DFT results

When AgTaO3 (R3c) is measured, a = 5.528, c = 13.716 Å (trigonal). According to LAK, rhombohedral silver tantalate (space group R3c) has a lattice parameter a of 5.590 Å and a lattice parameter c of 13.833 Å.
According to PBE+D3, heptachromium tricarbide (space group Pnma) has a magnetic moment of 0.00 μB per atom.
According to PBE+D3, perovskite sodium manganese trifluoride has a μ_spin(Mn) of 4.14 Bohr magnetons.
When LaFeO3 (Pnma) is measured, the volume is 12.11 Å³/atom (diffraction). According to DFT (r2SCAN), orthorhombic lanthanum ferrite (space group Pnma) has a mean atomic volume of 12.3 Å^3/atom.
When CuFe2S3 (Pnma) is measured, the volume is 18.68 Å³/atom (diffraction). According to r2SCANh, orthorhombic CuFe2S3 has a mean atomic volume of 18.8 Å^3/atom.
According to DFT (r2SCAN), lacunar spinel GaNb4S8 has an E_f of -1.20 eV per atom.
According to hybrid DFT (HSE06), rubidium carbonate (space group P21/c) has a lattice parameter a of 5.908 Å, a cell length b of 10.066 Å, a lattice parameter c of 7.628 Å and an interaxial angle β of 95.83 deg.
According to r2SCAN+rVV10, FeSi-type PdGa has a longitudinal wave velocity vl of 4.85 km/s, a shear-wave speed of 2.43 km/s and a θ_Debye of 333 K.
Measurements on CuGaSe2 (I-42d) find a volume of 21.76 Å³/atom (293 K, diffraction). At the SCAN level, chalcopyrite CuGaSe2 (space group I-42d) shows a mean atomic volume of 21.7 Å^3/atom.
Experimentally, Tb3Fe5O12 (Ia-3d) has a = 12.45 Å (garnet). According to r2SCAN+D4, Tb3Fe5O12 (space group Ia-3d) has a lattice parameter a of 12.347 Å.
Experimentally, CoSi2 (Fm-3m) has a Debye temperature of 520 K (calorimetric, low-temperature specific heat). According to OFR2, fluorite-type cobalt disilicide has a longitudinal wave velocity vl of 7.66 km/s, a shear-wave speed of 3.86 km/s and a θ_Debye of 552 K.
Experiment gives Pd3P2S8 (P-3m1) a = 6.836, c = 7.239 Å (trigonal, single crystal). At the vdW-DF3-opt2 level, Pd3P2S8 (space group P-3m1) shows a lattice parameter a of 6.834 Å and a lattice parameter c of 7.297 Å.